First-principles data

Q: What does LDA give for a sheet of WMoS4 (+0.75% biaxial strain in its plane)?
A: The E$_{vac}$ − E$_{CBM}$ is 4.29 eV.

Task: estimate the MACE-MPA-0 (machine-learned potential) result for Zr$_{3}$HfO$_{8}$ (R$\bar{3}$m, #166).
Answer: heat of formation -3.50 eV/atom

Task: estimate the PBEsol result for a sheet of GeS (-0.8% uniaxial strain in its plane, at right angles to a shortest lattice vector).
Answer: hole effective mass (harmonic mean over directions) 0.179 m₀, strain energy per atom 0.145 meV/atom and uniaxial stress (tension positive) -0.116 N/m

Q: What does PBE give for CdAs (Pbca)?
A: The cell volume per atom is 24.6 Å³/atom.

Q: What does PBE+D3(BJ) give for SbB$_{5}$N$_{6}$ (Amm2, #38) (fixed AlB$_{5}$N$_{6}$ cell)?
A: The N(E) within ~0.4 eV of E$_{F}$ is 0.268 states/eV per atom.

Q: What does PBE give for PbCd$_{3}$S$_{4}$ (R3m, #160)?
A: The effective mass of electrons is 0.28 m₀.

Task: estimate the PBEsol result for Fe$_{4}$Co$_{3}$Pd (P4/mmm, #123) (remark: doubtful: it includes the strain energy of another functional's geometry).
Answer: heat of formation 0.04 eV/atom

Q: What does PBEsol give for PbHfO2S (Pmm2) (at 8 GPa)?
A: The cell volume per atom is 16.1 Å³/atom.

Task: estimate the mBJ result for Ti3GeO8 (Cm).
Answer: calculated VBM–CBM gap 3.44 eV

Task: estimate the HSE06 result for SrCaPCl (Pmmm, #47) (fixed SrCaPBr cell).
Answer: calculated VBM–CBM gap 0.87 eV

Q: What does PBEsol give for Hf$_{2}$Ti$_{3}$VN$_{6}$ (Cm, #8) (uniaxial [001] strain of +1.5%)?
A: The largest Hf–ligand distance in the first coordination shell is 2.241 Å and the average transverse strain is -0.362 %.

Q: What does PBE give for FeRuCo$_{2}$Ni$_{2}$ (Pm, #6) (uniaxial [010] strain of +1%)?
A: The N(E) within ~0.2 eV of E$_{F}$ is 1.356 states/eV per atom, the spin polarisation near the Fermi level is -27.80 %, the largest atomic spin magnetic moment is 2.386 Bohr magnetons, the strain energy per atom is 0.941 meV/atom and the uniaxial normal stress (compression negative) is 2.584 GPa.

In the lab, SnSe2 (P-3m1) shows a volume of 25.73 Å³/atom (diffraction).
Task: estimate the LDA result for 4H-tin(IV) selenide (P6$_{3}$mc, #186).
Answer: cell volume per atom 24.6 Å³/atom

Task: estimate the PBE+U result for CdNi$_{7}$O$_{8}$ (Amm2, #38).
Answer: cell volume per atom 11.8 Å³/atom

Q: What does rev-vdW-DF2 give for InB7N8 (Amm2)?
A: The effective mass of electrons is 0.90 m₀.

As measured, unstrained CdTe (F-43m) has a volume of 34.01 Å³/atom (diffraction).
Task: estimate the LDA result for hexagonal cadmium telluride (-1% equibiaxial strain in (0001)).
Answer: cell volume per atom 33.1 Å³/atom

Q: What does PBEsol give for Sn2PbSeTe2 (P3m1)?
A: The density is 7.146 g cm⁻³, the mean nearest-neighbor separation is 3.077 Å, the lattice parameter a is 4.403 Å, the length of lattice vector c is 10.78 Å and the average distance from the Pb site to its 6 nearest neighbors is 3.137 Å.

Q: What does PW91 give for Sr$_{2}$NbSnO$_{6}$ (P4/mmm, #123)?
A: The N(E) within ~0.2 eV of E$_{F}$ is 0.278 states/eV per atom.

Q: What does PBE+U give for Sr$_{2}$FeBiO$_{6}$ (I4/mmm, #139)?
A: The largest atomic spin magnetic moment is 4.210 Bohr magnetons.

Task: estimate the LDA result for WGe2 (P6222).
Answer: heat of formation 0.05 eV/atom

Q: What does PBE give for Li$_{2}$SbNbO$_{6}$ (R$\bar{3}$, #148)?
A: The hole effective mass (harmonic mean over directions) is 2.354 m₀.

Experimentally, HfRu (Pm-3m) has a volume of 16.77 Å³/atom (diffraction).
Task: estimate the revPBE result for B2 HfRu (Pm-3m).
Answer: cell volume per atom 17.4 Å³/atom

As measured, K2NaAlF6 (Fm-3m) has a volume of 13.36 Å³/atom (diffraction).
Q: What does PBE+D3 give for K2NaAlF6 (Fm-3m)?
A: The cell volume per atom is 14.0 Å³/atom.

Q: What does PBE give for MnCoAlSn (F$\bar{4}$3m, #216)?
A: The heat of formation is 0.17 eV/atom.